Computed values

ZnBrCl (Cmc21) by HSE06+D3 => calculated E_g 4.94 eV
Cs2As2OF10 (P21/m) by HSE06 => calculated E_g 6.85 eV
calcium thiosilicate (Ca2SiS4) (Fd-3m) by r2SCANh => calculated E_g 1.74 eV
LuPdSn (Pnma) by r2SCAN => calculated E_g 0.00 eV
Tb2IrAl4Si2 (I4/mmm) by PBE (remark: 4f levels left out) => calculated E_g 0.00 eV
KLiZnS2 (I-4m2) by GW (G₀W₀@r2SCAN) => calculated E_g 4.43 eV
AlTa3WTe4 (Ima2), no spin by r2SCAN+rVV10 => calculated E_g 0.00 eV
Re3Be2Si4 (Fddd) by PBE => calculated E_g 0.00 eV
AgGaSeS (P32) by PBE => calculated E_g 0.70 eV [observed: AgGaSeS (alloy, I-42d): band gap 2.33 eV (nanostructure, UV-vis absorption edge extrapolation)]
PdICl (Pca21) by HSE06 => calculated E_g 1.25 eV
rhombohedral cesium germanium bromide by an optimally tuned hybrid with spin-orbit coupling => calculated E_g 2.14 eV
BaAlO2I (C2221) by HSE06 => calculated E_g 4.57 eV
roquesite (copper indium sulfide) by r2SCANh => calculated E_g 1.09 eV [observed: band gap 1.55 eV (bulk)]
PbF3 (R-3) by PBE => calculated E_g 3.34 eV
tetraarsenic trisulfide (As4S3) (R3) by HSE06 => calculated E_g 2.19 eV
InSeF (R3m) by r2SCAN+rVV10 => calculated E_g 0.56 eV